{"formula": "Cr3Si-type Nb3Al", "case": "Zr at the Nb position (ZrNb), x_Zr = 8.33%", "xc": "r2SCAN meta-GGA", "remark": "doubtful: the average over energy may be far from the value at the Fermi level itself, and can even change the other way", "near-Fermi-level density of states (DOS, window half-width ≈ 0.4 eV) [states/eV per atom]": 1.207}
{"formula": "cubic BAs", "sg": "F-43m", "xc": "HSE06 hybrid DFT", "computed smallest direct gap [eV]": 4.103, "measured": "smallest direct gap 4.12 eV (zinc blende, 300 K, spectroscopic ellipsometry)"}
{"formula": "AgCu", "case": "(001) film, about 9 Å thick, with In for the outermost Ag", "xc": "DFT (PBEsol)", "near-Fermi-level density of states (DOS, window half-width ≈ 0.2 eV) [states/eV per atom]": 0.339}
{"formula": "Cd6Te5Se(10-10) slab", "sg": "P31m", "case": "film thickness 13.9 Å", "xc": "PET-OMat-S+D3(BJ) (machine-learned potential)", "specific surface energy [J/m2]": 0.33}
{"formula": "ZnSn3O4", "sg": "I4mm", "case": "Al at the Zn position (AlZn), 1 of 4 replaced", "xc": "PBE+D3(BJ)", "computed widest band gap in the vicinity of the Fermi level [eV]": 1.173, "computed HOMO-LUMO energy gap ΔEHL [eV]": 0.000}
{"formula": "YSc4N5", "sg": "C2/m", "xc": "DFT (PBEsol)", "Voigt–Reuss–Hill shear modulus [GPa]": 152.6, "polycrystalline Young's modulus (Hill) [GPa]": 364.8}
{"formula": "LaRu2Si2", "sg": "I4/mmm", "case": "Ga at the Si position (GaSi), 1 of 10 replaced", "xc": "r2SCAN meta-GGA", "lattice parameter a [Å]": 4.250, "lattice constant c [Å]": 9.958, "mean dopant-site bond length (CN = 4) [Å]": 2.486, "ΔV/V (per-atom volumes) [%]": 0.735}
{"formula": "HfSSe", "sg": "P3m1", "case": "sheet, 3 layers", "xc": "DFT-LDA", "ionization energy [eV]": 5.87}
{"formula": "ordered CoGe0.5Si0.5(001) slab", "sg": "P21", "case": "film thickness 9.0 Å", "xc": "optB88-vdW", "remark": "doubtful: it includes the strain energy of another functional's geometry", "specific surface energy [J/m2]": 1.83}
{"formula": "Ag", "sg": "Fm-3m", "case": "Pd substituting for Ag, 1 in 27", "xc": "DFT (PBEsol)", "remark": "doubtful", "near-Fermi-level density of states (DOS, window half-width ≈ 0.4 eV) [states/eV per atom]": 0.237}
{"formula": "Sb2STe2", "sg": "R3m", "xc": "PBE+D3(BJ)", "average volume per atom [Å³ per atom]": 28.4}
{"formula": "Ga3PAsSb(010) slab", "sg": "Imm2", "case": "film thickness 4.1 Å", "xc": "DFT (PBEsol)", "ionization energy [eV]": 4.76}
{"formula": "MgSnSSe(11-20) slab", "sg": "R3m", "case": "film thickness 7.8 Å", "xc": "DFT-LDA", "specific surface energy [J/m2]": 0.52}
{"formula": "zinc-blende ZnS(110) slab", "sg": "F-43m", "case": "film thickness 9.5 Å", "xc": "DFT (PBE)", "remark": "doubtful: it includes the strain energy of another functional's geometry", "specific surface energy [J/m2]": 0.41}
{"formula": "ordered W0.5Mo0.5O2", "sg": "Cm", "xc": "PBEsol+U", "remark": "doubtful", "electron band mass [m₀]": 0.61}
{"formula": "rutile SnO2(001) slab", "case": "film thickness 6.5 Å", "xc": "DFT-LDA", "ionization energy [eV]": 6.96, "measured": "SnO2 (P42/mnm): ionisation energy 7.9 eV (valence band maximum relative to vacuum)"}
{"formula": "RuIr3O8(100) slab", "sg": "Cmmm", "case": "film thickness 9.5 Å", "xc": "DFT (PBEsol)", "electron work function [eV]": 5.91}
{"formula": "InGaS2", "sg": "P63mc", "case": "sheet, 2 layers", "xc": "r2SCAN+D3(BJ)", "cleavage energy Ecl [J/m2]": 0.28}
{"formula": "WSSe", "sg": "P3m1", "case": "neutral S interstitial (S_i), vs. pure elements, 36 atoms/cell", "xc": "PET-OMat-S (machine-learned potential)", "remark": "doubtful: it includes the strain energy of another functional's geometry", "formation enthalpy [eV]": 2.04}
{"formula": "ordered Hf2Al0.75Ga0.25", "sg": "P422", "xc": "DFT (PBE)", "heat of formation [eV atom⁻¹]": -0.30}
{"formula": "rock-salt EuO(001) slab", "case": "film thickness 9.9 Å", "xc": "DFT (PBEsol)", "remark": "doubtful", "near-Fermi-level density of states (DOS, window half-width ≈ 0.2 eV) [states/eV per atom]": 0.765, "spin polarisation of the electronic states near the Fermi level [%]": 85.48}
{"formula": "ordered Ge0.25Si0.75O2", "sg": "Cmmm", "case": "F at the O position (FO) (site 3 of 3), 1 of 32 replaced", "xc": "SevenNet-0 (machine-learned potential)", "substitutional energy [eV]": 0.43}
{"formula": "Mo3ReS5TeSe2", "sg": "Pm", "xc": "rev-vdW-DF2", "average distance from Se to its 3 nearest neighbors [Å]": 2.535, "average distance from Te to its 3 nearest neighbors [Å]": 2.718}
{"formula": "CoFe", "sg": "R-3m", "case": "(11-20) surface, 7.5 Å film", "xc": "DFT (PBEsol)", "electron work function [eV]": 4.21}